Calculated properties

Q: What does r²SCAN give for ordered Cs0.5Li0.5Te [P63/mmc] (at 1.5 GPa)?
A: The lowest zone-centre optic mode frequency (negative when imaginary) is -40.97 cm-1.

Q: What does PBEsol give for AlBN2 [R3m] ([0001] axis strained uniaxially by +0.5%)?
A: The unit cell dimension a is 2.844 angstrom, the c lattice constant is 14.08 angstrom, the density ρ is 3.322 g cm⁻³, the mean nearest-neighbor separation is 1.645 angstrom, the shortest Al–neighbor distance in the first coordination shell is 1.806 angstrom and the first-shell Al bond distance (max.) is 1.888 angstrom.

Task: estimate the GFN1-xTB (tight binding) result for ordered Zr0.25Ti0.75O2 [P1] (+0.5% isotropic strain within the (001) plane) (remark: doubtful: it relaxed to a cell whose proportions differ from the given one's by over 8%).
Answer: V/N 11.4 Å3/atom

Task: estimate the PBE result for Hf3Zr6W4Ni [P63/mmc].
Answer: unit cell dimension a 8.749 angstrom and c lattice constant 8.535 angstrom

Q: What does WC give for BiAl3O6 [R3] (remark: doubtful: it includes the strain energy of another functional's geometry)?
A: The E_f is -2.54 eV per atom.

Q: What does PBE give for Mo2Ag2Cu [I4mm]?
A: The bulk modulus K is 164 GPa.

Q: What does r²SCAN give for In5Al2N5Sb2 [R3m]?
A: The electronic DOS in a window of about ±0.4 eV centered on the Fermi energy is 0.166 states/eV per atom.

Q: What does LDA give for delta-vanadium(III) nitride?
A: The C44 is 138.9 GPa, the Poisson's ratio (Voigt–Reuss–Hill average) is 0.283, the longitudinal sound velocity vl (polycrystalline) is 9.673 km s⁻¹, the transverse acoustic velocity vT in polycrystalline form is 5.320 km s⁻¹ and the Debye temperature derived from elastic moduli is 872.9 K.
Measurements on it find a Debye temperature of 420 K (B1, calorimetric, computed per mole of metal atoms only, low-temperature specific heat). Measurements on VN (Fm-3m) find a C44 of 133 GPa (film, line-focus acoustic microscopy) and a Poisson's ratio of 0.256 (film, VRH average of measured elastic constants).

Q: What does LDA give for Nb2V3Mo3 [Pmm2]?
A: The electronic DOS in a window of about ±0.2 eV centered on the Fermi energy is 1.020 states/eV per atom.

Q: What does PBE give for MnZrO3 [R3c] (remark: not the ground state; doubtful)?
A: The harmonic mean of the directional hole effective masses is 2.626 m₀.

Q: What does PBE give for K2AgBi [Cmcm] ([100] axis strained uniaxially by -1.5%)?
A: The computed minimum vertical band gap is 0.941 eV.

Q: What does GW (G0W0 from PBE) give for ordered Zr0.75Hf0.25O2 [P4/mmm]?
A: The computed energy gap is 4.78 eV.

Q: What does PBEsol give for Mg2AsI [P3m1] (-2.25% (10-10) biaxial strain, out-of-plane dimension fixed)?
A: The computed minimum vertical band gap is 1.734 eV.

Task: estimate the PBE result for Co3NiSi4 [R3] (+1.5% uniaxial strain along [1-100]).
Answer: electronic DOS in a window of about ±0.2 eV centered on the Fermi energy 0.402 states/eV per atom, E_strain 2.063 meV atom⁻¹ and uniaxial stress (+ tensile, − compressive) 4.002 GPa

Q: What does PBEsol give for ordered Cd0.25Hg0.75Te [P-43m]?
A: The bulk modulus K is 42 GPa.

Q: What does PET-OMat-S (machine-learned potential) give for Ti5Nb2NiSi8 [Pm]?
A: The G_VRH is 51.90 GPa, the Young's modulus (Voigt–Reuss–Hill average) is 138.1 GPa, the Poisson's ratio (Voigt–Reuss–Hill average) is 0.330, the longitudinal sound velocity vl (polycrystalline) is 6.445 km s⁻¹, the transverse acoustic velocity vT in polycrystalline form is 3.247 km s⁻¹ and the Debye temperature derived from elastic moduli is 440.1 K.

Q: What does PBE give for NbFeC [Pmma]?
A: The V/N is 10.8 Å3/atom.

Q: What does AM05 give for a sheet of WMoS4 (+2% uniaxial strain along a shortest lattice vector)?
A: The computed minimum vertical band gap is 1.745 eV.

Task: estimate the PBEsol result for ordered In0.5Al0.25Ga0.25P0.5As0.5 [Fmm2].
Answer: harmonic mean of the directional hole effective masses 0.131 m₀

Q: What does r²SCAN give for MnRhAs [P-62m]?
A: The electronic DOS in a window of about ±0.2 eV centered on the Fermi energy is 0.617 states/eV per atom, the spin polarisation near the Fermi level is -22.56 % and the maximum site-projected spin moment is 3.958 μ_B.
Measurements on it find an ordered moment of 3.55 μB (hexagonal Fe2P-type, for Mn, 6 K, neutron diffraction).

Q: What does r²SCAN give for Ba2CuS3 [P-6]?
A: The density ρ is 3.463 g cm⁻³, the mean nearest-neighbor separation is 2.483 angstrom, the unit cell dimension a is 7.197 angstrom, the c lattice constant is 4.643 angstrom and the mean radius of the first coordination shell around the sulfur site is 2.191 angstrom.

Task: estimate the PW91 result for ordered GaP0.25As0.75 [P3m1] (at 6 GPa).
Answer: V/N 21.5 Å3/atom

Task: estimate the PBE result for ordered W0.75Mo0.25Si2 [P2/m].
Answer: unit cell dimension a 4.553 angstrom, b lattice parameter 4.566 angstrom, c lattice constant 7.902 angstrom, density ρ 8.816 g cm⁻³, mean nearest-neighbor separation 2.611 angstrom and conventional unit cell angle β 90.22 deg

Q: What does PBEsol give for ordered Al0.5Ga0.5As [Ima2]?
A: The E_f is -0.37 eV per atom.

Task: estimate the HSE06@PBE result for BiNbBr8 [C2/m] (+0.75% isotropic strain within the (001) plane).
Answer: computed energy gap 1.41 eV

Task: estimate the MACE-MPA-0 (machine-learned potential) result for Ni2InSb [Fm-3m] (at 6 GPa).
Answer: V/N 15.6 Å3/atom

Task: estimate the r²SCAN result for WGeSi [C2/m] (+2.4% isotropic strain within the (010) plane).
Answer: V/N 14.8 Å3/atom

Q: What does PBEsol give for hexagonal cesium cadmium tribromide ([0001] axis strained uniaxially by +0.5%)?
A: The mean transverse strain ε_trans is -0.083 %.

Task: estimate the r²SCAN result for NaLaHfNbO6 [F-43m].
Answer: density ρ 6.670 g cm⁻³, mean nearest-neighbor separation 2.172 angstrom, unit cell dimension a 8.078 angstrom and average distance from the Nb site to its 6 nearest neighbors 1.995 angstrom

Task: estimate the r²SCAN result for cubic Laves phase Au2Pb (+1.2% isotropic strain within the (110) plane).
Answer: density ρ 15.18 g cm⁻³, mean nearest-neighbor separation 2.992 angstrom, shortest Au–neighbor distance in the first coordination shell 2.806 angstrom, first-shell Au bond distance (max.) 2.879 angstrom and strain along the (110) plane normal -1.385 %

Task: estimate the GW (G0W0 from PBE) result for LiSrGaP2 [I-4m2] (lattice fixed to that of LiBaGaP2).
Answer: computed energy gap 1.38 eV

Task: estimate the PBE result for Fe3NiAs2 [Pmc21].
Answer: V/N 12.6 Å3/atom